First-principles data

We ran r²SCAN on LiReO4 (Cmcm) and found that its crystal density is 5.35 g/cm3, its decomposition energy (negative if stable) is 11 meV atom⁻¹ and its cohesive energy (E$_{coh}$) is 5.40 eV atom⁻¹. In experiments on LiReO4 (phase not stated), the density is 4.61 g/cm³.
We ran r²SCAN on the (100) surface plane of TaAlLaSrO$_5$N (Imm2) (remark: may be polar) and found that its surface energy per unit area is 3.76 J/m².
When CoTh (P6$_3$/mmc) is calculated with r2SCAN+rVV10, the cell volume per atom is 20.9 Å3/atom. In experiments on CoTh (Cmcm), the volume is 21.16 Å³/atom (diffraction).
When Nb$_6$Lu$_3$C$_8$ (P-31m) is calculated with r²SCAN, the formation energy is -0.62 eV atom⁻¹.